* Sn3S5Se in P3m1, +3% [0001] uniaxial strain: PBE+D3(BJ) lattice parameter a 3.684 angstrom, unit-cell edge length c 18.00 angstrom, density 4.675 g/cc, avg. NN distance r_NN 2.599 angstrom, distance from selenium to the closest atom in its first coordination shell 2.684 angstrom, longest Se–neighbour distance in the first coordination sphere 2.684 angstrom
* K2IrMoO6 in P4/mmm: PET-OMat-S (machine-learned potential) min. optical phonon freq. at Γ (imag. as negative) 54.19 cm-1
* TiTaC2 in R-3m: GGA-PBEsol mean atomic volume 10 Å^3/atom
* NbReS4 in P-6m2, external pressure of 1 GPa: LDA average DOS within approximately ±0.2 eV of the Fermi level 0.743 states/eV per atom
* ScVC2 in R-3m, (10-10) biaxial strain, ε = +2.4%: GGA-PBE lattice parameter a 3.054 angstrom, unit-cell edge length c 15.79 angstrom, density 4.599 g/cc, avg. NN distance r_NN 2.148 angstrom, distance from vanadium to the closest atom in its first coordination shell 2.101 angstrom, longest V–neighbour distance in the first coordination sphere 2.143 angstrom
* MgCd2ZnO4 in Pm: GGA-PBE formation energy per atom -1.5 eV/atom
* ordered W0.5Mo0.5Al5 in P312: GGA-PBE calculated bandgap 0.0 eV
* cubic SrZrO3 in Pm-3m: GGA-PBEsol (remark: doubtful: it includes the strain energy of another functional's geometry) formation energy per atom -3.3 eV/atom; vs observed: SrZrO3 (Pnma): formation enthalpy -1778.2 kJ/mol (298 K)
* cubic VC: GGA-PBEsol DOS at E_F 0.554 states/eV per atom, mean magnitude of the group velocity on the Fermi surface 4.758 10⁵ m/s
* Cd3WS6 in Fm-3m: GGA-PBE mean atomic volume 24 Å^3/atom
* InGaO3 in Cm: AM05 calculated bandgap 1.0 eV; vs observed: InGaO3 (β-Ga2O3 type, C2/m): band gap 3.3 eV (approximate)
* LaTiO2Te in P4/mmm: LDA average DOS within approximately ±0.2 eV of the Fermi level 0.436 states/eV per atom
* rutile FeF2 in P42/mnm: GGA-PBE maximum local spin moment 3.603 μB; vs observed: ordered moment 4 μB (for Fe, 23 K)
* InAlAsSb in Pmm2: HSE06+D3(BJ) calculated bandgap 0.7 eV
* ordered EuIn0.5Al1.5 in R-3m: WC maximum local spin moment 7.128 μB
* Y2Bi2Se3Te3 in Cm, -1.5% biaxial strain in the (100) plane: PBE0@PBE calculated minimum direct energy gap 2.119 eV
* In2SeS in R3m, +1.5% biaxial strain in the (0001) plane, other dimensions held: PET-OMAD-S+D3(BJ) (machine-learned potential) (remark: without LO-TO splitting) highest phonon wavenumber at q = 0 (without LO–TO splitting) 259 cm-1
* TaSnSe4 in P-3m1, (0001) biaxial strain, ε = -3%: PBE+D3(BJ) average DOS within approximately ±0.2 eV of the Fermi level 0.294 states/eV per atom, total energy per atom referenced to zero strain 20.08 meV/atom, mean in-plane normal stress in the tension-positive convention -4.869 GPa
* PTaO4 in Cmmm, +3% uniaxial strain along [010]: GGA-PBEsol mean atomic volume 10 Å^3/atom
* HfRhGe in P-62m, +1% [0001] uniaxial strain: r²SCAN calculated bandgap 0.0 eV
* ordered Ge0.75Si0.25 in P-4m2: RPBE (remark: doubtful: it includes the strain energy of another functional's geometry) formation energy per atom 0.0 eV/atom
* Ti2ZrMoC4 in C2/m, +2.25% biaxial strain in the (001) plane: r²SCAN average DOS within approximately ±0.2 eV of the Fermi level 0.338 states/eV per atom, total energy per atom referenced to zero strain 19.26 meV/atom, mean in-plane normal stress in the tension-positive convention 12.19 GPa
* Na2Ni3SbO8 in R-3m: GGA-PBEsol average DOS within approximately ±0.4 eV of the Fermi level 0.413 states/eV per atom, spin polarisation near the Fermi level 82.46 %, maximum local spin moment 0.722 μB
* ordered Ta0.2Nb0.8C in R-3m: PET-OMAD-S (machine-learned potential) (remark: without LO-TO splitting) highest phonon wavenumber at q = 0 (without LO–TO splitting) 668 cm-1
* TiO2 in C2/c: GGA-PBEsol mean atomic volume 16 Å^3/atom; vs observed: TiO2 (P42/mnm): volume 10.38 Å³/atom (diffraction)
* Ga6NP3Sb2 in P3m1: r²SCAN density 4.969 g/cc, avg. NN distance r_NN 2.323 angstrom, lattice parameter a 3.917 angstrom, unit-cell edge length c 19.34 angstrom, Ga-site bond distance averaged over the first neighbor shell 2.415 angstrom
* willemite-II Si3N4, -1.5% (111) biaxial strain, out-of-plane dimension fixed: SevenNet-0 (machine-learned potential) total energy per atom referenced to zero strain 9.126 meV/atom, mean in-plane normal stress in the tension-positive convention -10.29 GPa
* Mg4VN4 in P-43m: LAK average DOS within approximately ±0.2 eV of the Fermi level 0.315 states/eV per atom, spin polarisation near the Fermi level 100 %, maximum local spin moment 1.132 μB
* CsCl-type YRh: GGA-PBE mean atomic volume 20 Å^3/atom; vs observed: volume 19.77 Å³/atom (diffraction)
* NbWIr6 in P-6m2, -1% uniaxial strain along [0001]: GGA-PBEsol mean atomic volume 14 Å^3/atom
* ordered V3As1.5P0.5 in Cmc21: GGA-PBE maximum local spin moment 0.000 μB
* pyrite-type SnO2 in Pa-3: rigid-ion Morse (force field) polycrystalline P-wave velocity 7.320 km/s, speed of sound (shear waves, polycrystal) 4.148 km/s, θ_D^el 615.4 K; vs observed: SnO2 (cassiterite, P42/mnm): longitudinal speed of sound 6.95 km/s; SnO2 (rutile, P42/mnm): transverse speed of sound 3.75 km/s (polycrystal), Debye temperature 554.8 K (298 K, from elastic constants, Hill average of measured single-crystal constants)